Co2AuCu2In [P3m1] (at 16 GPa) was studied in DFT-LDA, where its magnetic moment equals 0.2 μ_B/atom.
Hg$_{3}$ZnS$_{4}$ [P$\bar{4}$3m, cubic] (P$\bar{4}$2m-ordered) was studied in r2SCAN meta-GGA, where its volume equals 24 Å³/atom.
Within r2SCAN meta-GGA, CaB2O4 [I4/m] is found to have a volume of 10 Å³/atom. As measured, CaB2O4 (Pccn) has a volume of 10.35 Å³/atom (diffraction).
Sc$_{8}$ZrN$_{6}$ [R$\bar{3}$, rhombohedral] (external pressure of 3 GPa) was studied in HSE06 hybrid DFT, where its volume equals 14 Å³/atom.
Within DFT (PBEsol), rock-salt KBr [Fm-3m] (-1.5% uniaxial strain along [111]) is found to have a static dielectric constant κ of 5. Experiment gives unstrained KBr (B1, Fm-3m) a static permittivity of 4.9 (10^2 to 10^10 Hz).
Within r2SCAN meta-GGA, InGa$_{5}$P$_{3}$As$_{3}$ [Pmm2, orthorhombic] is found to have a volume of 22 Å³/atom.
HfTiRh$_{6}$In$_{4}$ [Amm2, orthorhombic] (biaxially strained by +2% in the (001) plane, cell otherwise fixed) was studied in DFT (PBEsol), where its density of states within about 0.4 eV of the Fermi energy equals 0.480 states/eV per atom, its strain energy equals 14.19 meV per atom and its average in-plane stress (tensile positive) equals 7.014 GPa.
Within GAM, MnNi4Ge6 [I-42m] (remark: doubtful: it relaxed to a cell whose proportions differ from the given one's by over 8%) is found to have a density of states within about 0.4 eV of the Fermi energy of 0.485 states/eV per atom, a spin polarisation in the vicinity of the Fermi level of -11.35 % and a highest spin magnetic moment among all atomic sites of 4.180 Bohr magnetons.
C4O2S4 [P21/c] was studied in r2SCAN+D3(BJ), where its hole eff. mass (directional harmonic avg.) equals 3.324 m_0.
Within SevenNet-0 (machine-learned potential), Gd$_{4}$SnPTe$_{2}$ [P2/m, monoclinic] is found to have a volume of 29 Å³/atom.
Y$_{4}$C$_{2}$SeS [R3m, rhombohedral] was studied in SevenNet-0 (machine-learned potential), where its volume equals 20 Å³/atom.
Mn4FeCoAl6 [Amm2] was studied in PBEsol+DMFT, where its largest paramagnetic-state d-shell local moment at long times equals 1.954 Bohr magnetons and its largest equal-time local magnetic moment of any d shell equals 2.552 Bohr magnetons.
Within r2SCAN meta-GGA, Ti$_{2}$Ni$_{7}$ [C2/m, monoclinic] is found to have a density of states within about 0.2 eV of the Fermi energy of 0.926 states/eV per atom.
Within r2SCAN0, BiNbO4 [P-1] (+1% biaxial strain in the (010) plane) is found to have a calculated smallest valence-to-conduction band gap at the same k-point of 4.908 eV. Measurements on BiNbO4 (P-1) find an optical gap of 3.36 eV (at an unstated temperature, by diffuse reflectance, on a polycrystal).
Within vdW-DF3-opt1, Se [R$\bar{3}$m, rhombohedral] (external pressure of 4 GPa) is found to have a calculated bandgap of 0.0 eV. In the lab, Se (grey (trigonal), P3121) at ambient pressure shows a band gap of 1.8 eV.
Within PBEsol+DMFT, Fe$_{3}$SnTe$_{2}$ [P6$_{3}$/mmc, hexagonal] is found to have a largest paramagnetic-state d-shell local moment at long times of 2.317 Bohr magnetons and a largest equal-time local magnetic moment of any d shell of 2.607 Bohr magnetons.